Simulation summary

AlIn4CuTe8 [P-42m, no. 111] by DFT-HSE06 => calculated density 5.417 g/cm3, average nearest-neighbor distance 2.671 Å, unit-cell edge length a 6.258 Å, cell length c 12.29 Å, mean distance d_avg of the 3 nearest atoms from the Te site 2.755 Å
LiTeO3F [C2/m, no. 12] by HSE06+D3(BJ) => electron effective mass 0.66 m₀
ScGaSe2Te [Imm2] by PET-OMAD-S (machine-learned potential) => mixing energy relative to Sc2Se2Te and Ga2Se2Te in the Immm structure 67.61 meV atom⁻¹
V3Mo2 [I4/mmm] by DFT-PBEsol => density of states within about 0.2 eV of the Fermi energy 0.964 states/eV per atom, Voigt–Reuss–Hill shear modulus 55.41 GPa, Hill Young's modulus E_H 153.9 GPa, single-crystal elastic constant C11 379.2 GPa, single-crystal elastic constant C12 148.4 GPa, single-crystal elastic constant C13 160.2 GPa
Al5GaAg [P4/mmm, no. 123] by DFT (LDA) (remark: doubtful) => density of states within about 0.2 eV of the Fermi energy 0.372 states/eV per atom
Ta2AlSn3 [Fmm2] by DFT-r2SCAN => density of states within about 0.4 eV of the Fermi energy 0.472 states/eV per atom, highest Γ-point phonon frequency of the simulation cell 302.6 cm-1
fluorite-type LuH2, +3% [001]/[110] shear strain by DFT-PBEsol (remark: without LO-TO splitting) => highest optical phonon frequency at Γ 1211 cm-1; vs expt.: unstrained LuH2 (Fm-3m): highest zone-centre phonon = 1200 cm⁻¹ (powder, Raman spectroscopy)
Cd4SnSe5 [I4/mmm], +1% uniaxial strain along [110] by DFT-r2SCAN => average strain perpendicular to the loading direction -0.267 %
MgBe5S2Te4 [P3m1], +1.5% uniaxial strain along [0001] by CHGNet 0.3.0+D3(BJ) (machine-learned potential) (remark: without LO-TO splitting) => highest optical phonon frequency at Γ 692 cm-1
Al3Co2Mn [P4/mmm, no. 123] by PET-OMat-S (machine-learned potential) => atomic volume 12.1 Å^3/atom
HfRu2B2 [I4/mmm], at 8 GPa by r2SCAN+SOC => density of states within about 0.2 eV of the Fermi energy 0.563 states/eV per atom
Ag6Mg2B [Fm-3m, no. 225] by DFT-r2SCAN => density of states within about 0.2 eV of the Fermi energy 0.238 states/eV per atom
Ga2Al2SbAs3 [Pmm2, no. 25], +1.5% (001) biaxial strain by DFT-HSE06 => theoretical band gap E_g 1.21 eV
In3GaAl2Sb6 [Pmm2] by DFT-r2SCAN => longitudinal wave velocity of the polycrystalline aggregate 4.062 km s⁻¹, speed of sound (shear waves, polycrystal) 2.296 km s⁻¹, θ_D^el 239.2 K
AlGa3SbAs3 [Pm, no. 6] by DFT-r2SCAN => enthalpy of formation -0.41 eV/atom
Mn2CaSb2 [P21/m, no. 11] by DFT-PBEsol (remark: without LO-TO splitting) => highest optical phonon frequency at Γ 262 cm-1